| Crystal | Symmetry | Case | Method | Remark | Highest-frequency Γ mode without LO–TO splitting [cm-1] | experiment |
|---|---|---|---|---|---|---|
| KNbS₃ | Amm2, No. 38 | - | SevenNet-0 (machine-learned potential) | doubtful: it relaxed to a cell whose proportions differ from the given one's by over 8%; without LO-TO splitting | 484 | - |
| PbBrI | R-3m | +2% biaxial strain in the (0001) plane | HSE06+D3 | without LO-TO splitting | 125 | - |
| K3H2F | Immm | - | r2SCAN+D3(BJ) | without LO-TO splitting | 727 | - |
| L12-ordered Au₃Cu | - | ε_biax = +2% in the (110) plane, all other strains zero | PET-MAD-S 1.6 (machine-learned potential) | without LO-TO splitting | 138 | - |
| Pt₃CuAl₂ | P3m1, No. 156 | (0001) in-plane biaxial strain of +3.6% | EAM (force field) | doubtful: it relaxed to a cell whose proportions differ from the given one's by over 8%; without LO-TO splitting | 270 | - |
| CaZnAsN | P4/nmm, No. 129 | - | DFT (PBEsol) | without LO-TO splitting | 742 | - |
| TiSi2-type TiGe₂ | - | -1% [001] uniaxial strain | DFT (PBEsol) | without LO-TO splitting | 329 | - |
| alpha′-Ag3In | Pm-3m | - | PET-OMAD-S (machine-learned potential) | without LO-TO splitting | 157 | - |
| Na3Pd | I4/mmm | - | MACE-MPA-0 (machine-learned potential) | without LO-TO splitting | 167 | - |
| RaSnO3 | Pm-3m | - | DFT (PBEsol) | without LO-TO splitting | 554 | - |
| Hf₂NbRh₆Zn₃ | Immm, No. 71 | -2.25% [010] uniaxial strain, lateral dimensions fixed | DFT (r2SCAN) | without LO-TO splitting | 235 | - |
| MnZnSn | P4/nmm, No. 129 | - | SevenNet-0 (machine-learned potential) | not the ground state; without LO-TO splitting | 198 | - |
| NbSn2PtSe8 | P2/m | on the lattice of NbSn2PtS8 | r2SCAN+D3(BJ) | without LO-TO splitting | 254 | - |
| InSbSSe₂ | P3m1, No. 156 | - | rVV10 | without LO-TO splitting | 207 | - |
| N | P4₂/mnm, No. 136 | - | rVV10 | without LO-TO splitting | 2317 | N2 (Pa-3): highest zone-centre phonon = 2328 cm⁻¹ (Raman) |
| ordered SrS₀.₈Se₀.₂ | C2/m, No. 12 | - | DFT (r2SCAN) | without LO-TO splitting | 242 | - |
| NbRu5 | Cmmm | - | DFT (r2SCAN) | without LO-TO splitting | 236 | - |
| AgZnPO₄ | I4̄, No. 82 | (001) in-plane biaxial strain of +1.6% | PBEsol+U | without LO-TO splitting | 992 | - |
| Si2I | R-3m | - | rev-vdW-DF2 | without LO-TO splitting | 486 | - |
| LaPt₂Ge₂ | I4/mmm, No. 139 | - | DFT (PBEsol) | without LO-TO splitting | 233 | - |
| YSi₂NbO₈ | I4̄m2, No. 119 | - | DFT (r2SCAN) | without LO-TO splitting | 1068 | - |
| La₃RuZn₂ | P4/mmm, No. 123 | - | HISS | without LO-TO splitting | 143 | - |
| Nb₇Au | P4/mmm, No. 123 | - | DFT (r2SCAN) | without LO-TO splitting | 242 | - |
| MgCu₄In | F4̄3m, No. 216 | - | hybrid DFT (HSE06) | without LO-TO splitting | 288 | - |
| Hf₂Ge | I4/mcm, No. 140 | shear strain of +3% between the [001] and [110] directions | PET-OMAD-S (machine-learned potential) | without LO-TO splitting | 230 | - |
| AgSbO₂ | C2/c, No. 15 | - | DFT (PBEsol) | without LO-TO splitting | 624 | - |
| Mg2AlTaO6 | Fm-3m | - | DFT (PBEsol) | without LO-TO splitting | 957 | - |
| Cs₄BeAs₂ | R3̄m, No. 166 | - | DFT (PBEsol) | without LO-TO splitting | 768 | - |
| LiZrPtTl | F4̄3m, No. 216 | - | DFT (PBEsol) | without LO-TO splitting | 356 | - |
| AlRuAs | P4/nmm, No. 129 | - | DFT (PBEsol) | without LO-TO splitting | 396 | - |
| rhombohedral LaGaO₃ | R3̄c, No. 167 | -2% [0001] uniaxial strain | DFT (PBEsol) | without LO-TO splitting | 703 | - |
| Ti₃Ru₂Zn | P4/mmm, No. 123 | - | PET-OMAD-S (machine-learned potential) | without LO-TO splitting | 327 | - |